Q: What does PBE give for WMoTa3C5 (Imm2, No. 44)?
A: The density is 13.44 g/cc, the nearest-neighbor distance averaged over all atoms is 2.209 angstrom, the lattice parameter along the a axis is 3.126 angstrom, the lattice parameter b is 4.435 angstrom, the lattice parameter c is 15.74 angstrom and the Mo–neighbour distance averaged over the 6 closest atoms is 2.227 angstrom.

As measured, FeCo (Pm-3m) has a = 2.856 Å and a density of 8.2 g/cm³ (wairauite).
Q: What does PBEsol give for CsCl-type FeCo?
A: The lattice parameter along the a axis is 2.810 angstrom, the density is 8.591 g/cc, the nearest-neighbor distance averaged over all atoms is 2.433 angstrom and the shortest nearest-neighbor distance is 2.433 angstrom.

Q: What does PBEsol give for a 2D slab of BiInBr6?
A: The maximum zone-centre vibrational frequency of the computational cell is 202.7 1/cm.

In the lab, SnO2 (P42/mnm) shows an ionisation energy of 7.9 eV (valence band maximum relative to vacuum).
Q: What does HSEsol give for rutile SnO2 (100) (11.9-Å-thick slab)?
A: The ionization energy is 9.3 eV.